DFT (LDA) run on α-Sm (R-3m) finished: atomic volume = 30 A^3/atom; vs measured: volume = 33.12 Å³/atom (diffraction)
DFT (r2SCAN) run on Sn2P2S6 (Pc) finished: atomic volume = 25 A^3/atom; vs measured: volume = 22.86 Å³/atom (diffraction)
DFT (PBEsol) run on LaCuOS (P4/nmm) finished: atomic volume = 16 A^3/atom; vs measured: volume = 17.00 Å³/atom (diffraction)
RPBE run on InSb2Se4Br (C2/m, No. 12) (remark: it relaxed far from the starting structure) finished: atomic volume = 42 A^3/atom; vs measured: volume = 27.35 Å³/atom (293 K, diffraction)
optB88-vdW run on C15 LaRh2 (Fd-3m) finished: atomic volume = 19 A^3/atom; vs measured: volume = 18.49 Å³/atom (diffraction)
SCAN run on PtTe (R-3m, No. 166) finished: atomic volume = 23 A^3/atom; vs measured: volume = 22.65 Å³/atom (diffraction)
DFT (PBE) run on D03 Fe3Ga finished: atomic volume = 12 A^3/atom; vs measured: Fe3Ga (Pm-3m): volume = 12.45 Å³/atom (diffraction)
RPBE run on H-phase Ti2CS finished: atomic volume = 13 A^3/atom; vs measured: volume = 12.49 Å³/atom (diffraction)
DFT (PBE) run on Ba3Ho2P4S16 (Pbcn, No. 60) finished: atomic volume = 26 A^3/atom; vs measured: volume = 24.58 Å³/atom (293 K, diffraction)
r2SCANh run on cotunnite-type SnCl2 (Pnma) finished: atomic volume = 28 A^3/atom; vs measured: volume = 26.49 Å³/atom (diffraction)
B3LYP run on Na2Be4(B2O5)(BO3)2 (P1, No. 1) finished: atomic volume = 10 A^3/atom
SCAN run on Ti2Ga (P63/mmc, No. 194) finished: atomic volume = 16 A^3/atom; vs measured: volume = 16.15 Å³/atom (diffraction)
DFT (r2SCAN) run on NdN (Fm-3m) finished: atomic volume = 17 A^3/atom; vs measured: volume = 17.08 Å³/atom (diffraction)
MS2 run on YbB6 (Pm-3m, No. 221) finished: atomic volume = 10 A^3/atom
DFT (r2SCAN) run on LiYF4 (I41/a) finished: atomic volume = 12 A^3/atom; vs measured: volume = 11.93 Å³/atom (diffraction)
rVV10 run on α-BeH2 (Ibam) finished: atomic volume = 8 A^3/atom; vs measured: volume = 8.09 Å³/atom (diffraction)
PBE+D3 run on monoclinic MoO2 (P21/c) finished: atomic volume = 11 A^3/atom; vs measured: volume = 10.96 Å³/atom (diffraction)
AM05 run on Cr5Ge3 (I4/mcm) finished: atomic volume = 12 A^3/atom
optB88-vdW run on Bi2WO6 (Pca21, No. 29) finished: atomic volume = 14 A^3/atom; vs measured: volume = 13.53 Å³/atom (296 K, diffraction)
HSE06+D3 run on B2 YMg (Pm-3m, No. 221) finished: atomic volume = 26 A^3/atom; vs measured: volume = 27.37 Å³/atom (diffraction)
BEEF-vdW run on NaLiHSiB3O8 (P21/c, No. 14) finished: atomic volume = 10 A^3/atom; vs measured: volume = 9.90 Å³/atom (298 K, diffraction)
optB88-vdW run on chalcopyrite AgAlSe2 finished: atomic volume = 25 A^3/atom; vs measured: volume = 23.83 Å³/atom (diffraction)
rev-vdW-DF2 run on Ba2YInSe5 (Cmc21) finished: atomic volume = 30 A^3/atom; vs measured: volume = 29.37 Å³/atom (153 K, diffraction)
HSE06+D3 run on rock-salt YbTe finished: atomic volume = 30 A^3/atom; vs measured: volume = 32.31 Å³/atom (diffraction)